C6H5O3PSn (Cc): theory against experiment

### Volume
| source | value | notes |
|---|---|---|
| r2SCAN+rVV10 | 11.48 Å³/atom | calculated |
| lab | 12.30 Å³/atom | 293 K, diffraction |